Calculated properties

## Mg3ZnTe4 (space group I-42m, tetragonal)
HSE results
computed direct band gap: 3.00 eV
computed band gap with SOC: 2.71 eV

## CuZnGaSe3 (space group Cm, monoclinic)
HSE results
computed direct band gap: 1.19 eV

## BiAs3Te6 (space group R3m, rhombohedral)
HSE06+D3 results
computed direct band gap: 0.41 eV
density: 7.25 g/cm3
energy above the convex hull of competing phases: 24 meV/atom

## MgHgZn2S4 (space group I-4)
HSE results
computed direct band gap: 2.59 eV
computed band gap with SOC: 2.57 eV
density: 4.57 g/cm3
energy above the convex hull of competing phases: 12 meV/atom

## In4As3P (space group P-43m)
r2SCAN+rVV10 results
computed direct band gap: 0.35 eV

## In7GaO12 (space group C2/c, monoclinic)
HSE results
computed direct band gap: 2.69 eV

## CoP2 (space group P21/c, monoclinic)
HSE results
computed direct band gap: 0.77 eV
experiment: band gap 0.34 eV (powder, temperature dependence of resistivity)

## ZnAlAsS (space group P3m1, trigonal)
r2SCANh results
computed direct band gap: 2.34 eV
density: 3.89 g/cm3

## Zn3Al2Se6 (space group C2, monoclinic)
r2SCAN+rVV10 results
computed direct band gap: 2.46 eV

## Cs2CuNbTe4 (space group Fddd), no spin
r2SCAN+rVV10 results
computed direct band gap: 1.54 eV

## Rb2As3 (space group Fmmm)
HSE results
computed direct band gap: 0.96 eV
computed band gap with SOC: 0.95 eV
density: 3.60 g/cm3

## K2NiF4-type Ba2ZrS4
r²SCAN results
computed direct band gap: 1.12 eV